DFT results

DFT (PBEsol) gives a sheet of SnGeSb4Se8 (remark: doubtful) a work function of 5.45 eV.
DFT (PBEsol) gives a (11-20)-oriented surface of SrIn2P2 (P63/mmc, No. 194) (6.1 Å film) a work function of 4.00 eV.
LDA+SOC gives a freestanding sheet of HfSTe (P3m1, No. 156) (3 layers) (remark: doubtful) a work function of 5.07 eV.
DFT (PBE) predicts that a (1 1 1)-oriented surface of L12 Ag3In (7.3 Å film) has a work function of 4.30 eV.
DFT-LDA predicts that a (1 0 0)-oriented surface of RuP (Pnma, No. 62) (11.0 Å film) has a work function of 5.20 eV.
DFT (r2SCAN) predicts that a freestanding sheet of PbSi3C3Sn (P3m1, No. 156) (1 layer) (remark: doubtful) has a work function of 4.10 eV.
DFT-LDA predicts that a (1 1 0)-oriented surface of CoCuAl (F-43m, No. 216) (9.7 Å film) (remark: doubtful) has a work function of 4.84 eV.
DFT (PBEsol) gives a (1 0 0)-oriented surface of C11b NbSi2 (6.6 Å film) a work function of 4.15 eV. In the lab, NbSi2 (P6222) shows a work function of 4.2 eV.
rVV10 gives a (001) thin film of VSi2 (about 10 Å thick, with Nb for the outermost V) a work function of 3.90 eV.
DFT (PBE) gives a (1 1 1)-oriented surface of Au3Cu (Pm-3m, No. 221) (11.5 Å film) (remark: doubtful: the k-mesh, or the interpolation on it, may be too coarse) a work function of 5.20 eV.
DFT (PBEsol) gives a (1 0 0)-oriented surface of WP (I41md, No. 109) (8.0 Å film) a work function of 4.93 eV.
DFT (r2SCAN) gives a (11-20)-oriented surface of ordered Hf0.5Zr0.5N (P-6m2, No. 187) (9.4 Å film) a work function of 3.89 eV.
vdW-DF-cx predicts that a (1 1 0)-oriented surface of CsCl-type HfRu (13.6 Å film) has a work function of 4.04 eV.
DFT (PBE) predicts that the (101) surface of Ir2Cu (I4/mcm) (5.3 Å film) has a work function of 5.11 eV.
DFT (PBE) gives the (100) surface of Ti3NbN4 (I4/mmm) (6.4 Å film) a work function of 2.78 eV.
PW91 predicts that a (110) film of RuNi (about 9 Å thick ({100} on the underlying cubic axes)) has a work function of 4.54 eV.
r²SCAN+D3(BJ) gives the (0001) surface of Li2MgPb (P63/mmc) (13.0 Å film) (remark: doubtful: the k-mesh, or the interpolation on it, may be too coarse) a work function of 2.90 eV.
DFT (PBE) gives the (010) surface of RuAs4 (P21/c) (5.1 Å film) a work function of 4.47 eV.
DFT-LDA predicts that a (11-20)-oriented surface of TiP (P63/mmc, No. 194) (8.6 Å film) has a work function of 4.51 eV.
PBE+D2 predicts that a (1 0 0)-oriented surface of marcasite-type RuP2 (Pnnm, No. 58) (12.8 Å film) has a work function of 4.93 eV.
DFT-LDA predicts that a (1 0 0)-oriented surface of IrSbS (Pmn21, No. 31) (9.6 Å film) has a work function of 5.29 eV.
DFT-LDA gives a (1 1 1)-oriented surface of face-centered cubic Au (16.8 Å film) a work function of 5.51 eV. Experiment gives the (111) surface of Au (Fm-3m) a work function of 5.3 eV (single crystal, (111) face).
DFT (PBE) gives a (010) thin film of TiSi (about 8 Å thick, with Zr for the outermost Ti) a work function of 3.30 eV.
DFT (PBEsol) predicts that the (0001) surface of Ti (P6/mmm) (13.2 Å film) has a work function of 3.72 eV. When Ti (hcp, P63/mmc) is measured, the work function is 4.45 eV ((0001) face).
DFT (r2SCAN) gives a (1 0 0)-oriented surface of Ni2B (I4/mcm, No. 140) (9.9 Å film) a work function of 4.39 eV.
DFT (PBE) gives a (001) film of TaC (about 9 Å thick, with Ti for the outermost Ta) a work function of 3.88 eV.
DFT (PBE) predicts that I substituting for Te in a sheet of HfSeTe (25% I) (remark: doubtful) has a work function of 4.29 eV.
DFT (r2SCAN) gives the (010) surface of HfCoNiSi2 (C2/m) (3.7 Å film) a work function of 4.63 eV.
DFT (PBE) gives a (1 1 0)-oriented surface of B2 NiAl (Pm-3m, No. 221) (12.3 Å film) a work function of 4.77 eV. In the lab, the (110) surface of NiAl (Pm-3m) shows a work function of 4.81 eV (CsCl structure (B2), (110) face, photoemission low-energy cutoff).
DFT (r2SCAN) gives the (0001) surface of Mg3Sn (P63/mmc) (5.2 Å film) a work function of 3.85 eV.
DFT (PBEsol) gives a (1 0 0)-oriented surface of ordered Hf0.25Ti0.75 (Imm2, No. 44) (9.0 Å film) a work function of 3.31 eV.
DFT (PBEsol) gives a (1 1 0)-oriented surface of MoGeSi (I4mm, No. 107) (11.5 Å film) a work function of 4.27 eV.